First-principles data

Task: estimate the r²SCAN result for ZrNiAuAl in P-3m1.
Answer: lattice parameter a 4.262 Å, lattice parameter c 8.388 Å, density ρ 9.407 g/cc, mean nearest-neighbour distance 2.558 Å and minimum distance between any two atoms 2.532 Å

Task: estimate the DFT-LDA result for MnS2 in R-3m (remark: doubtful: it relaxed to a cell whose proportions differ from the given one's by over 8%).
Answer: cell volume per atom 17.5 Å3/atom
Experimentally, MnS2 (Pa-3) has a volume of 18.76 Å³/atom (diffraction).

Task: estimate the r²SCAN result for Ca2MgCo2 in C2/m (remark: doubtful: it relaxed to a cell whose proportions differ from the given one's by over 8%).
Answer: net spin moment 0.53 μB per atom

Task: estimate the HSE result for a (10-11) film of SrZn2 (about 14 Å thick, with Eu for the outermost Sr).
Answer: net spin moment 1.09 μB per atom

Task: estimate the SCAN+rVV10 result for Nb substituting for Ta (site 2 of 2) in 6R-TaS2 in R3m (1 in 8).
Answer: near-Fermi-level density of states (DOS, window half-width ≈ 0.4 eV) 0.503 states/eV per atom

Q: What does r²SCAN+rVV10 give for nitrogen incorporated on the oxygen sublattice (site 1 of 2) in Ca5VO6 in C2/m (1 in 24) (remark: not the ground state)?
A: The net spin magnetic moment per cell is 11 μB and the largest atomic spin magnetic moment is 2.404 μB.

Task: estimate the MACE-MPA-0 (machine-learned potential) result for a (11-20)-oriented surface of ordered Cd0.75Zn0.25S0.25Te0.75 in R3m (8.8 Å film).
Answer: E_surf 0.15 J/m²

Task: estimate the MACE-MPA-0 (machine-learned potential) result for a neutral Te vacancy (site 2 of 2) in Y8CGe3Te4 in R-3m (32-atom cell, from the pure elements).
Answer: defect formation energy 3.32 eV